DFT results

According to GGA-PBE, Cd₄Sn₂SiGeO₁₂ in R3̄, rhombohedral has a crystallographic density Dx of 7.141 g/cm³, a mean distance to the closest neighbouring atom of 1.971 Å, a lattice parameter a of 5.431 Å, a cell length c of 26.76 Å and an average distance from the Cd site to its 3 nearest neighbors of 2.208 Å. At the GLLB-SC level, vacancy-ordered double perovskite Cs₂SnCl₆ in Fm3̄m, cubic shows a calculated direct band gap of 5.090 eV. When Cs2SnCl6 (Fm-3m) is measured, the optical gap is 4.39 eV (powder, UV-vis absorption edge).